1. ZnGeBr₆, atomically thin sheet: PBE0@PBE ionization energy 8.3 eV
2. GeSnO₄ (Cmmm, no. 65): AM05 calculated minimum direct band gap 0.927 eV
3. PbSiBi2 (R3m): vdW-DF-C09 formation energy 0.4 eV atom⁻¹
4. beta-strontium disilicide (I4₁/amd, no. 141): DFT-PBE formation energy -0.4 eV atom⁻¹; vs measured: formation enthalpy -120.9 kJ/mol, or -0.4177 eV/atom (298 K, Knudsen effusion mass spectrometry and weight loss)
5. SnSi₅ (P2₁/m, no. 11): r2SCAN+rVV10 conduction-band effective mass 0.26 mₑ
6. ZrHfN₂ (P4/mmm, no. 123), cell parameters taken from ZrTiN₂: PET-OMat-S (machine-learned potential) Voigt–Reuss–Hill shear modulus 160.9 GPa, Young's modulus (Voigt–Reuss–Hill average) 419.1 GPa, elastic constant C11 549.8 GPa, elastic constant C12 335.7 GPa, elastic constant C13 163.8 GPa, elastic constant C33 748.1 GPa
7. HfZr₂SiO₈ (Amm2, no. 38): DFT (LDA) (remark: doubtful) hole effective mass (harmonic mean over directions) 2.323 mₑ
8. A-gadolinium sesquioxide, uniaxial strain ε = -4.5% along [11̄00]: DFT (r2SCAN) lowest zone-center optical phonon frequency (negative if imaginary) 102.5 cm⁻¹
9. Zn₄Bi₃Sb (P6̄m2, no. 187): MACE-MPA-0 (machine-learned potential) lowest zone-center optical phonon frequency (negative if imaginary) 27.83 cm⁻¹
10. indium mononitride: DFT (LDA) (remark: doubtful) Voigt–Reuss–Hill shear modulus 55.47 GPa, Young's modulus (Voigt–Reuss–Hill average) 147.5 GPa, elastic constant C11 225.2 GPa, elastic constant C12 115.6 GPa, elastic constant C13 94.70 GPa, elastic constant C33 239.5 GPa; vs measured: C12 104 GPa (298 K); InN (P63mc): C11 225 GPa (film, grazing-incidence inelastic x-ray scattering), C13 108 GPa (film, grazing-incidence inelastic x-ray scattering), C33 265 GPa (film, grazing-incidence inelastic x-ray scattering)
11. lead(II) titanate (Amm2, no. 38): DFT-PBE lowest zone-center optical phonon frequency (negative if imaginary) 62.43 cm⁻¹
12. GaBP₂ (P3̄m1, no. 164), cell parameters taken from AlBP₂: rVV10 electronic density of states near the Fermi level (within about 0.2 eV) 0.317 states/eV per atom
13. LiNO₂ (Imm2, no. 44): PBE0@PBE calculated minimum direct band gap 4.958 eV
14. MgCdZn₂S₄ (P3m1, no. 156), uniaxial strain ε = -0.75% along [112̄0]: PBE0@PBE calculated minimum direct band gap 3.302 eV
15. InAlBi₂ (Pmm2, no. 25), cell parameters taken from InAlSb₂: DFT-PBEsol electronic density of states near the Fermi level (within about 0.2 eV) 0.422 states/eV per atom, mean Fermi velocity ⟨vF⟩ 9.663 10⁵ m/s
16. SiGe₅P₈ (Pm, no. 6): PET-OMat-S (machine-learned potential) (remark: without LO-TO splitting) top zone-centre optical mode 485 cm⁻¹
17. SnReSe₄ (P6̄m2, no. 187), under +3.6% shear between [112̄0] and [11̄00]: optB88-vdW electronic density of states near the Fermi level (within about 0.2 eV) 0.554 states/eV per atom, E_strain 2.319 meV atom⁻¹, shear stress 0.859 GPa
18. cubic BaTiO3 (Pm-3m), +1.2% biaxial strain in the (001) plane: DFT-PBE conduction-band effective mass 0.61 mₑ; vs measured: unstrained BaTiO3 (phase not stated): electron mass 10 m_e (smallest effective mass, slightly oxygen-deficient)
19. HfSi₂O₆ (C2, no. 5): DFT-PBE volume per atom 16 A^3/atom
20. Ta3NbAl8 (P3m1): DFT-PBEsol electronic density of states near the Fermi level (within about 0.4 eV) 0.556 states/eV per atom
21. CsCl-type IrGa (Pm3̄m, no. 221): DFT (r2SCAN) (remark: doubtful: differences from other cells or methods may come from unequal k-meshes, smearings or other settings) bulk modulus 243 GPa
22. GeSiO₄ (Cc, no. 9): MACE-MPA-0 (machine-learned potential) volume per atom 16 A^3/atom
23. AlCu (R3̄m, no. 166): DFT-PBEsol volume per atom 13 A^3/atom; vs measured: AlCu (C2/m): volume 14.03 Å³/atom (diffraction)
24. PdFe (Pm-3m): DFT (r2SCAN) (remark: not the ground state) calculated bandgap 0.0 eV
25. InCuSc2O4 (P-6m2): DFT (LDA) lowest zone-center optical phonon frequency (negative if imaginary) 42.98 cm⁻¹
26. Ga4TeSe2S (P3m1), P3m1 order with 25% unlike pairs: SevenNet-0+D3(BJ) (machine-learned potential) Voigt–Reuss–Hill shear modulus 13.74 GPa, Young's modulus (Voigt–Reuss–Hill average) 35.38 GPa, elastic constant C11 64.07 GPa, elastic constant C12 24.51 GPa, elastic constant C13 11.80 GPa, elastic constant C33 37.94 GPa
27. PbBeS2 (P-6m2): hybrid DFT (HSE06) calculated minimum direct band gap 1.720 eV
28. InGa2AlAs4 (Pm): PBE+D3 (remark: doubtful: it includes the strain energy of another functional's geometry) formation energy -0.3 eV atom⁻¹
29. A15 Mo₃Pt (Pm3̄n, no. 223): DFT (LDA) (remark: doubtful: it includes the strain energy of another functional's geometry) formation energy -0.1 eV atom⁻¹
30. SnC₃O₈ (C2, no. 5): DFT-PBEsol (remark: doubtful) hole effective mass (harmonic mean over directions) 3.522 mₑ
31. InGa₂P₂As (P3m1, no. 156): DFT (r2SCAN) calculated bandgap 0.7 eV
32. TaNbO₅ (Pmn2₁, no. 31), uniaxial strain ε = +0.5% along [010]: MACE-MPA-0 (machine-learned potential) E_strain 0.228 meV atom⁻¹, uniaxial stress (+ tensile, − compressive) 0.997 GPa